Calculated properties

Experiment gives Co (Fm-3m) a volume of 11.13 Å³/atom (291 K, diffraction). When Co (Fm-3m) is calculated with CHGNet 0.3.0 (machine-learned potential), the volume is 10.8 Å³ per atom. When ordered CaSnSe1.5Te1.5 (Cm) is calculated with MACE-MPA-0 (machine-learned potential) (remark: doubtful: it relaxed to a cell whose proportions differ from the given one's by over 8%), the volume is 31.7 Å³ per atom. When C1 In1 V2 (P6_3/mmc) (-1.5% biaxial strain parallel to (0001)) is calculated with DFT-PBEsol, the volume is 12.7 Å³ per atom. We ran PET-OMat-S (machine-learned potential) on Co1 Ni2 O6 W1 (R3) and found that its volume is 10.8 Å³ per atom. In the lab, NbC (Fm-3m) shows a volume of 11.16 Å³/atom (diffraction). When B1 niobium monocarbide is calculated with DFT-PBE, the volume is 11.2 Å³ per atom. We ran MACE-MPA-0 (machine-learned potential) on BaK2S2 (P-3m1) and found that its volume is 33.3 Å³ per atom. Experiment gives Au1 Li3 (Fm-3m) a volume of 15.64 Å³/atom (diffraction). We ran vdW-DF2 on Au1 Li3 (Fm-3m) and found that its volume is 15.9 Å³ per atom. When F2 Fe2 O1 S2 Sr2 (I4/mmm) is measured, the volume is 16.32 Å³/atom (293 K, diffraction). When F2 Fe2 O1 S2 Sr2 (I4/mmm) is calculated with DFT-PBE, the volume is 16.5 Å³ per atom. We ran PET-OMat-S (machine-learned potential) on Li3 Nb1 S4 (P-43m) (+2.25% biaxial strain parallel to (001)) and found that its volume is 29.4 Å³ per atom. We ran DFT-PBEsol on C3 O8 Sn1 (C2) and found that its volume is 9.4 Å³ per atom. We ran GFN1-xTB (tight binding) on Si3Ge2Sn (P3m1) (+3.6% biaxial strain in the (0001) plane) and found that its volume is 25.5 Å³ per atom. When ordered HfSn0.5Ge0.5O4 (Cmm2) is calculated with WC, the volume is 11.8 Å³ per atom.